Computed values

formula, space group, case, experiment, functional, remark, result
Bi2AlFeO6, Cm, on the lattice of Bi2RuFeO6, -, WC, -, largest local magnetic moment (spin contribution) 3.735 μ_B
ordered Ba0.5Sr0.5Zr0.5Ti0.5O3, "Pmm2, No. 25", -, -, PBEsol, -, atomic volume 13 Å³ per atom
ordered Ge0.1Si0.9, "R3m, No. 160", +3% (0001) biaxial strain, -, LDA, doubtful, energy difference ΔE with respect to the unstrained lattice 23.04 meV per atom
CaZn3O4, "Pm, No. 6", -, -, rigid-ion Morse (force field), -, atomic volume 13 Å³ per atom
δ-Pd2Al3, -, +1.5% (11-20) biaxial strain, -, PET-OMat-S (machine-learned potential), -, energy difference ΔE with respect to the unstrained lattice 4.873 meV per atom; average of the two in-plane principal stresses (tension taken as positive) 3.141 GPa
InSbPAs, "Pmm2, No. 25", -, -, PW91, doubtful, Fermi velocity averaged over the Fermi surface 6.374 10⁵ m/s
NbSe2, -, "atomically thin sheet, isotropic in-plane strain of +2.4%", -, PBEsol, without LO-TO splitting, highest-frequency Γ mode without LO–TO splitting 274 cm-1
Mn3Ni3AsP2, P-6, -, -, WC, -, net magnetization 0.8 μ_B/atom
LaYO3, "P3m1, No. 156", -, -, CHGNet 0.3.0+D3(BJ) (machine-learned potential), -, atomic volume 15 Å³ per atom
ordered Sn0.5Si2.5N4, "Pm, No. 6", -, -, r2SCAN, -, conduction-band effective mass 0.53 m₀
Hf3Ge3N8, "R3, No. 146", -, -, LDA, doubtful: it includes the strain energy of another functional's geometry, E_f -0.9 eV/atom
InAl5N6, Cm, -, -, PET-OMAD-S (machine-learned potential), -, atomic volume 11 Å³ per atom
Co2NiSi6, "P-3m1, No. 164", -, -, PET-OMat-S (machine-learned potential), -, atomic volume 13 Å³ per atom
Co5PdGe2Si, "Amm2, No. 38", -, -, r2SCAN, -, net magnetization 0.6 μ_B/atom
wurtzite AlAs, P63mc, +2% biaxial strain in the (0001) plane, unstrained AlAs (F-43m): band gap 2.16 eV (approximate), GW (G0W0 from PBE), -, theoretical energy band gap 2.0 eV
ordered Cd0.5Zn0.5Te, "P3m1, No. 156", -, -, PBE, -, volumetric mass density 5.463 g cm⁻³; ⟨d_NN⟩ 2.731 Å; lattice constant a 4.512 Å; lattice parameter c 7.464 Å; ⟨d⟩ from the Te site to its 4 NNs 2.777 Å
Ag2Hg, "P6/mmm, No. 191", -, -, PBE+D3(BJ), -, softest optical mode frequency at q = 0 (negative if unstable) -54.33 cm-1
CeYIr6B4, P6/mmm, -, -, r2SCAN, doubtful: it includes the strain energy of another functional's geometry, E_f -0.7 eV/atom
InGa2P3, "Cm, No. 8", uniaxial [100] strain of +1.5%, -, PET-MAD-S 1.6 (machine-learned potential), -, "energy difference ΔE with respect to the unstrained lattice 1.640 meV per atom; σ (uniaxial, tension positive) 1.636 GPa"
anatase-type ZrO2, -, -, "ZrO2 (monoclinic, P21/c): smallest direct gap 5.3 eV (electron energy loss spectroscopy)", PBEsol, -, theoretical minimum vertical band gap 4.103 eV
Ag3In3Sn2, Pm, -, -, MACE-MPA-0 (machine-learned potential), -, atomic volume 24 Å³ per atom
MgI2, -, "atomically thin sheet, in-plane uniaxial ε = +0.8%, ⊥ shortest lattice translation", -, vdW-DF-cx, -, energy difference ΔE with respect to the unstrained lattice 0.328 meV per atom; uniaxial stress (tension positive) 0.258 N/m
ordered Zr0.5Ti0.5N, "R-3m, No. 166", +1.5% (0001) biaxial strain, -, PET-OMAD-S (machine-learned potential), -, atomic volume 11 Å³ per atom
Sn2PbSi, P-4m2, -, -, BLYP, -, E_f 0.2 eV/atom